Calculated properties

YTaN2O (space group P4mm) by HSE06 -> computed band-gap energy 2.4 eV [observed: YTaN2O (alloy, Pnma): band gap 2.1 eV (diffuse reflectance)]
BaSrSn4O6 (space group Amm2) by DSH -> computed band-gap energy 1.4 eV
RuGe2 (space group P4/mmm) by r2SCAN -> average DOS within approximately ±0.2 eV of the Fermi level 0.220 states/eV per atom, average Fermi velocity 3.273 10⁵ m/s, Voigt–Reuss–Hill shear modulus 75.91 GPa, Hill-averaged Young's modulus 194.0 GPa, elastic stiffness constant C11 273.1 GPa, elastic stiffness constant C12 71.15 GPa
BaPdRuGe2 (space group I-4m2) by PBEsol -> E_f -0.6 eV/atom
Fe2S3 (space group P21/m) by PBEsol -> average DOS within approximately ±0.2 eV of the Fermi level 0.698 states/eV per atom, near-E_F spin polarization -6.73 %, largest atomic spin magnetic moment 0.200 μ_B, energy relative to the C2/m phase -162.2 meV per atom
CaInAlF6 (space group P312) by vdW-DF-C09 (remark: doubtful) -> effective mass of electrons 0.86 mₑ
ScF3 (space group Pm-3m), -3% uniaxial strain along [110] by PBEsol -> energy relative to the unstrained structure 3.185 meV per atom, longitudinal stress in uniaxial tension (+) or compression (−) -1.876 GPa
MoRh4 (space group I4/mmm) by r2SCAN (remark: doubtful) -> average DOS within approximately ±0.2 eV of the Fermi level 1.058 states/eV per atom